{"formula": "cubic perovskite BaTiO3", "case": "-1.5% (001) biaxial strain", "xc": "rigid-ion Morse (force field)", "lowest zone-centre optic mode frequency (negative when imaginary) [1/cm]": 194.4}
{"formula": "rhombohedral Sb2Se3", "xc": "HSE06", "remark": "doubtful: the step to a band edge, which was taken from another method's bands, may not hold here", "calculated E_gap [eV]": 0.0, "lab value": "Sb2Se3 (phase not stated): band gap 1.2 eV (direct, approximate)"}
{"formula": "CdHgTe2", "sg": "R-3m", "xc": "PBEsol", "ρ [g/cm³]": 8.687, "average nearest-neighbor distance [angstrom]": 2.997, "a-axis lattice constant [angstrom]": 4.242, "unit-cell edge length c [angstrom]": 20.90, "⟨dNN⟩ (Cd site, 6-fold coordination) [angstrom]": 2.988}
{"formula": "Tl2SiF6", "sg": "Fm-3m", "case": "-3% biaxial strain in the (111) plane, other dimensions held", "xc": "PET-OMAD-S (machine-learned potential)", "E_strain [meV per atom]": 5.498, "mean in-plane stress (negative in compression) [GPa]": -1.912}
{"formula": "Ge3Sn", "sg": "P-4m2", "case": "+2.4% uniaxial strain along [110]", "xc": "PET-OMAD-S (machine-learned potential)", "E_strain [meV per atom]": 2.593, "uniaxial stress (tension positive) [GPa]": 1.409}
{"formula": "Bi2RuScO6", "sg": "R3", "xc": "WC", "D(E) averaged from about 0.2 eV below to about 0.2 eV above EF [states/eV per atom]": 0.427, "electron spin polarization in an energy window around EF [%]": -91.11, "highest spin moment of any atom [μ_B]": 0.721}
{"formula": "alpha-Ga2O3", "sg": "R-3c", "case": "+2% biaxial strain in the (0001) plane", "xc": "PET-OMat-S (machine-learned potential)", "volume per atom [Å³ per atom]": 10, "lab value": "unstrained Ga2O3 (C2/m): volume 10.44 Å³/atom (273 K, diffraction)"}
{"formula": "4H-Ag", "sg": "P63/mmc", "case": "+1.5% uniaxial strain along [1-100]", "xc": "MACE-MPA-0 (machine-learned potential)", "lowest zone-centre optic mode frequency (negative when imaginary) [1/cm]": 44.95}
{"formula": "Zn6GaAl3O12", "sg": "Cm", "case": "uniaxially strained by +2% along [001], zero transverse strain", "xc": "PBE", "electron band mass [m_0]": 0.24}
{"formula": "B2NP", "sg": "R3m", "xc": "PBE", "formation energy per atom [eV per atom]": -0.3}
{"formula": "MnZn3", "sg": "P63/mmc", "xc": "PBE", "magnetic moment [μB/atom]": 0.8}
{"formula": "CrW2NbC4", "sg": "Pmm2", "xc": "PBE", "D(E) averaged from about 0.2 eV below to about 0.2 eV above EF [states/eV per atom]": 0.387}
{"formula": "SnSi3O8", "sg": "Pmmm", "case": "-2% (001) biaxial strain", "xc": "rigid-ion Morse (force field)", "E_strain [meV per atom]": 16.74, "mean in-plane stress (negative in compression) [GPa]": -15.11}
{"formula": "ScTaIn2As2", "sg": "F222", "xc": "PBE+SOC", "calculated E_gap [eV]": 0.0}
{"formula": "PbCdSe2", "sg": "P3m1", "xc": "MACE-MPA-0 (machine-learned potential)", "lowest zone-centre optic mode frequency (negative when imaginary) [1/cm]": 13.36}
{"formula": "Pb3Zn3S5Se", "sg": "P3m1", "xc": "LDA", "remark": "doubtful: it includes the strain energy of another functional's geometry", "formation energy per atom [eV per atom]": -0.5}